gas-phase reaction AlBr3(PH3) → AlBr3 + PH3 by PBE0-D3(BJ) (remark: this method missed its lab check) -> bond dissociation enthalpy (BDE) at 298 K 84.6 kJ mol⁻¹, ΔrS(298 K, 1 bar) 140 J/(mol K)
W (110), bare, (dimethylamino)dimethyl(octyl)silane adsorbed, A = 1.48 nm² per cell by r²SCAN+rVV10 (remark: crowded by its periodic images) -> minimum N(molecule)–W(surface) distance 2.42 Å, maximum relative elongation of the molecule's Si–N bonds on adsorption 6 %, net Bader charge on the adsorbed molecule -0.20 e
Ru in P63/mmc, Br migration by the interstitial mechanism, in the fastest direction, within the (001) plane, under 1 bar of Br2, as if the solution stayed dilute and no compound formed by r²SCAN+rVV10 + harmonic transition-state theory on rescaled r²SCAN geometries and vibrations (remark: not checked against measurements; the small cell strains the interstitial, raising its energy; the small cell strains the saddle, raising its energy) -> log10 P (permeability in atoms/m/s, T = 100 °C) -120.1, log10 P (permeability in atoms/m/s, T = 400 °C) -58.9, log10 P (permeability in atoms/m/s, T = 800 °C) -30.5
amorphous In-Zn oxide (In:Zn = 5:1), In atom (bonded to 6 O at 2.04 to 2.49 Å), defect-free, quenched sample 1 by LAK on r²SCAN geometries (remark: such values missed their lab check, which had only other elements; a learned potential made the glass) -> indium-115 quadrupolar coupling C_Q 239 MHz
polar orthorhombic (Pca21) HfO₂ with Fe on 6.25% of the cation sites and compensating vacancies on 1.56% of the O sites, zero stress, one Hf₃₀Fe₂O₆₃ special quasirandom structure (SQS) by r2SCAN (remark: not checked against measurements) -> lattice constant a 5.241 Å, unit-cell dimension along the b axis 5.023 Å, lattice parameter c 5.064 Å
β-trisilicon tetranitride in P6₃/m, O in an interstitial position paired with O incorporated on the N sublattice, global-minimum configuration found for each charge state by DD-r²SCAN (remark: not checked against measurements) -> relaxation volume of the defect with charge -3, electron chemical potential at the VBM 5.2 Å^3, relaxation volume of the defect with charge -3, electron chemical potential at the CBM -1.5 Å^3, change in formation energy per unit tensile biaxial strain in the (001) plane for charge state -3 with the Fermi level at the valence band maximum -189 meV/%, strain sensitivity of the defect formation energy under [100] uniaxial tensile stress, signed minimum over orientations (q = -3, Fermi level at VBM) -136 meV/%, max. dE_f/dε over orientations (uniaxial stress ∥ [100], tensile ε > 0, q = -3, EF = E_VBM) 66 meV/%
the gas-phase dissociative electron attachment e⁻ + GeCl2 → GeCl⁻ + Cl by B2GP-PLYP-D3(BJ)//ωB97X-D3(BJ) (remark: not checked against measurements) -> thermodynamic energy threshold E_thr at 0 K 2.80 eV
SiCl₄ on the clean TiN(111) surface, Ti-terminated, non-dissociative adsorption, θ = 1.08 nm⁻² by r²SCAN+rVV10 (remark: the slab's magnetism is unchecked; the slab's magnetism is probably much exaggerated; at best metastable, as a reacted form is lower in r2SCAN+rVV10) -> shortest interfacial Cl-Ti bond, adsorbate Cl to substrate Ti 2.61 Å, maximum change in Si–Cl bond length upon adsorption 0.049 Å
the gas-phase abstraction Mo(PhEt)2 + OH → Mo(cyclo[C(CHCH3)CHCHCHCHCH])(PhEt) + H2O, PhEt: ethylbenzene by ωB97X-D3(BJ) -> first reactant's reacting C–H bond length 1.10 Å, Mayer bond index for the C-H bond that reacts in the first reactant 0.94, q(Mo) (Hirshfeld, reactant 1) 0.24 e, Hirshfeld charge of the reaction-site C atom in the first reactant -0.07 e
orthorhombic Hf0.5Zr0.5O2(100) on amorphous SiO2, O atom (bonded to 1 Si at 1.60 Å and 1 Zr at 2.06 Å with an angle of 103°; 2.6 Å from the defect's centre; 0.9 Å into the amorphous SiO2 from the interface) at interstitial H (charge -1; 1.1 Å into the orthorhombic Hf0.5Zr0.5O2 from the interface) in a stack by PBEsol ΔSCF on HSE06 geometries (remark: atoms' shifts narrowly missed their lab check; one small model of the interface; the alloy is an ordered stand-in) -> O 1s BE shift vs. the same atom without the defect -0.21 eV, O 1s chemical shift due to initial-state effects, relative to the same atom in the defect-free system -0.17 eV, screening part of the defect-induced O 1s core-level shift (same atom, with vs. without the defect) -0.04 eV
methylated amorphous SiO₂ as a model for SiOCH, with 2.8 Si–CH₃ nm⁻² and 1.4 OH nm⁻², reaction Ru(tmm)(CO)3 → Ru(tmm)(CO)2* + CO (Ru(tmm)(CO)3 = tricarbonyl(trimethylenemethane)ruthenium) at a full inhibitor layer of HCOOH (bound by HCOOH + OH* → CHO2* + H2O; 1.4 per nm²), less one molecule per cell,, 10 Pa gas pressure, 1.45 nm² cell by transition-state theory on r²SCAN+rVV10 (remark: not checked against measurements; an unconfirmed saddle; one patch of a glass that a learned potential made; the slab may have a lower form; with estimated vibrations) -> lg(r_net / s⁻¹) per site, competing pathways excluded, T = 150 °C -16.4, lg(r_net / s⁻¹) per site, competing pathways excluded, T = 250 °C -13.4, lg(r_net / s⁻¹) per site, competing pathways excluded, T = 350 °C -11.3
FSG dielectric (SiOF) with [F] = 7 at.% (Si₃₆F₈O₆₈), one Ne atom, diffusion bottleneck in one simulation cell, ring of 8 Si + 8 O, center 1.78 Å from the nearest unperturbed host atom, closest contact d(Ne–F) = 2.37 Å by r²SCAN+rVV10 (remark: the glass is a bond-switching model; the top is approximate, as no saddle converged) -> length of the diffusive jump over the energy barrier 4.4 Å, maximum net displacement of a glass atom in the jump over the barrier 0.5 Å, ΔE‡ for that one hop from the shallower to the deeper site (coarser settings) 0.16 eV, barrier height of that single hop above the lower of its two minima, at coarser numerical settings 0.44 eV
dissociation of adsorbed CH₂N into adsorbed HCN and H on Rh(111) by optB88-vdW//rev-vdW-DF2 (remark: the same calculation in rev-vdW-DF2 missed its lab check) -> transition-state energy relative to the adsorbed reactant 0.93 eV
gas-phase ion-pair formation e⁻ + AlMe2(GeH3) → AlMe(GeH3)⁺ + CH3⁻ + e⁻ by ωB97M-V//ωB97X-D3(BJ) (remark: not checked against measurements) -> thermodynamic energy threshold E_thr at 0 K 9.58 eV
phosphosilicate glass (PSG) with P:Si = 1:8 (Si₃₂P₄O₇₄ model), reaction P-O + H2O → P-OH + H-O of one molecule with one P-O bond, at one 1.58 Å bond picked for a low transition state and for a low product, with the attacked P bonded to 4 O, and the leaving O to 1 P and 1 Si at an angle of 147° to the bond by r²SCAN+rVV10 (remark: this method missed its lab check on reaction energies; the glass is a bond-switching model; other bonds change too) -> energy of reaction from the separated gas molecule and glass, negative when energetically favored -0.83 eV
boron-doped wurtzite AlN (4.17% of cation sites), (0001) film, in-plane biaxial strain +2%, a single quasi-random Al₄₆B₂N₄₈ configuration by LDA (remark: not checked against measurements) -> longitudinal bulk acoustic wave velocity along the c axis, open circuit 10.58 km s⁻¹
amorphous In-Zn oxide (In:Zn = 1:3), O atom (of those within 4 Å) whose 1s level changes most at an O vacancy (charge +2) by LAK ΔSCF on r²SCAN geometries (remark: not checked against measurements; a learned potential made the glass; some sites include a lasting rearrangement of the glass) -> O 1s binding energy shift scatter (1σ, 16 sites) 0.40 eV
the gas-phase dissociation OCH3⁺ (rearranged) → HCHO⁺ + H, parent molecule: methoxy radical by ωB97M-V//ωB97X-D3(BJ) (remark: not checked against measurements) -> energy change on dissociation at 0 K 4.52 eV
the aqueous oxidation of the Si-H bond of SiH(SiH3)2-H (a cluster model of silicon) by H2O2 with HF, 3 further explicit waters, etchant at 1 mol/L, its parts already together, one-step oxidation by LC-ωPBE-D3(BJ)/SMD//B3LYP-D4 (remark: this method missed its lab check; B3LYP-D4 and ωB97M-V disagree, so the saddle may be misplaced) -> ΔG‡ at 25 °C (maximum rise in G from the reactants or any prior minimum) 187.3 kJ mol⁻¹, log10 k (Eyring, per bond, k in s⁻¹, 25 °C, 1 M preassociated etchant) -20.0
amorphous WO₃ surface bearing 4.1 OH groups per square nanometer, a model of the native oxide on W metal, reaction Mo(C6H6)2 → Mo(C6H6)* + C6H6, A = 1.46 nm² per cell by r²SCAN+rVV10 (remark: not checked against measurements; a structure isn't fully relaxed; may be too low, as electrons probably enter the slab's coarsely sampled conduction band; one patch of a glass that a learned potential made) -> reaction energy between isolated reactants and isolated products -0.72 eV
bare Cu(100), O atom (in ClMoO2; bonded to Mo, and to Cu of the surface) of reacted MoO2Cl2 (split into ClMoO2 (on Cu) and Cl (on Cu)), coverage 0.99 per nm² by PBEsol ΔSCF on r²SCAN+rVV10 geometries (remark: its lab check passed, but had no case like this; other products may be lower) -> O 1s binding energy (referenced to the Fermi level, calibrated to one measured line) 530.43 eV
ScAl7N8 in Cm, Ni on Al's site, an ordered alloy, on the 2a site with 4 N neighbours at a mean 1.91 Å by DD-RSH-CAM (remark: a further charge may be stable; this method missed its lab check) -> minimum stable charge state -1 e
hydroxylated monoclinic HfO2(-111), with 2.3 terminal OH and 2.3 bridging OH per nm², N atom (in C9H17HfN2; bonded to 2 C and Hf, and to Hf of the surface; one of 2 alike) of the adsorbed product of the step O-H* + HfCp(NMe2)3 → O-Hf(C5H5)(NMe2)2* + HNMe2, coverage 0.76 per nm² by r²SCAN ΔSCF on r²SCAN+rVV10 geometries (remark: not checked against measurements; the product may have lower forms) -> N 1s core-level shift relative to N bonded to 2 C and one Hf in gas-phase CpHf(NMe2)3 0.08 eV, ΔBE_initial(N 1s) vs. N bonded to 2 C and Hf in HfCp(NMe2)3(g) 1.15 eV, final-state component of the N 1s CLS vs N bonded to 2 C and Hf in HfCp(NMe2)3(g) -1.07 eV
one Ru atom on free-standing monolayer 1H-MoSe2 with two Se vacancies, one in each face and as close as they can be by RPBE on r²SCAN+rVV10 geometries (remark: not checked against measurements; leaving the opening costs more) -> out-of-plane migration barrier through the layer from the landing site 1.47 eV
MgCu₄In in F-43m by r2SCAN -> a 6.986 Å; vs measured: a = 7.059 Å (diffraction)
elemental silicon-I, substitutional Pt paired with substitutional As, charge 0, spin 1/2, about Cs symmetry, nucleus: Si with 4 Si at 2.35 to 2.39 Å, 3.79 Å from the atom with the most spin, mean of 2 alike by PBEsol on HSE06 geometries (remark: the isotropic part lacks core polarization) -> ²⁹Si isotropic hyperfine coupling constant -16.6 MHz, axial spin-dipolar term b of the ²⁹Si A-tensor (A∥ = a_iso + 2b) -2.37 MHz
ZrSi₂ (zirconium disilicide) in Cmcm, Hᵢ diffusion, parallel to [100] (direction of maximum diffusivity), quantum tunneling not included by r²SCAN+rVV10 + harmonic transition-state theory on rescaled r²SCAN geometries and vibrations (remark: not checked against measurements; most of the impurity would be trapped at vacancies, so a measured diffusivity would be lower) -> log₁₀[D(100 °C)/(m² s⁻¹)] -10.5, log₁₀[D(400 °C)/(m² s⁻¹)] -8.5, log₁₀[D(800 °C)/(m² s⁻¹)] -7.6, apparent activation energy of the diffusion coefficient at 400 °C 0.33 eV, base-10 logarithm of the Arrhenius prefactor for diffusion in m²/s at 400 °C -6.0
Ni5Al3 in Cmmm, Ni vacancy, the 2a Ni site, with the a axis shorter than b by RPBE + defect scattering theory (remark: not checked against measurements) -> direction-averaged residual resistivity per atomic percent in the dilute limit 12.3 μΩ cm per at.%
free-standing (100) slab of tetragonal (P42/nmc) ZrO₂ with 8 cation layers, 1 oxygen per 37 Å² of each face exchanged for 2 chlorine apiece, indices for lattice parameters 3.6, 3.6 and 5.2 Å by r²SCAN+rVV10 (remark: not checked against measurements; rough, as the bare film leaves this phase) -> substitution energy per O replaced with 2 Cl, relative to the clean slab, with HCl as reactant and H₂O as by-product (negative if exothermic) -2.130 eV
CaCu5-type SrPt₅, cell and coordinates from the r²SCAN meta-GGA by r²SCAN+SOC + Boltzmann transport with a constant mean free path (remark: the same calculation in r2SCAN missed its lab check; the mean Hall coefficient's sign depends on the scattering that is assumed) -> ordinary Hall coefficient R0 at 295 K in a weak field parallel to a (negative for electron-like carriers) -0.820 ×10⁻¹⁰ m³/C, RH (ordinary, B → 0, B ∥ c, T = 295 K, negative if electron-like) 0.343 ×10⁻¹⁰ m³/C, ordinary Hall coefficient R0 in the weak-field limit at 295 K, averaged over directions (negative for electron-like carriers) -0.432 ×10⁻¹⁰ m³/C
amorphous 3:1:2 indium-gallium-zinc oxide, O atom (bonded to 3 In and 1 Zn at 2.04 to 2.34 Å), quenched sample no. 5, free of defects by HSE06 on r²SCAN geometries (remark: such values missed their lab check; a learned potential made the glass) -> oxygen-17 quadrupolar coupling C_Q -2.86 MHz
amorphous InGaZnO4, O atom (of a hydroxyl; neighbours In at 2.19 Å (which has 6 O), In at 2.27 Å (5 O); H at 0.981 Å; 0.98 Å from the defect) at interstitial H (charge -1; as a hydroxyl; nearest metals Ga at 2.4 Å, In at 2.5 Å, In at 2.7 Å, In at 2.9 Å and In at 3.1 Å) by r2SCAN (remark: not checked against measurements; a learned potential made the glass; metals trap two of the electrons, and in HSE06 such forms are almost never as stable as charge +1; includes a lasting rearrangement of the glass; without the cell's charged background, about 0.2 eV higher per unit of positive charge; with the core hole its sign may differ) -> O 1s binding energy shift without final-state effects, relative to the O average in the defect-free film 0.65 eV, initial-state contribution to the O 1s binding energy shift, referenced to the same atom with no defect present 0.85 eV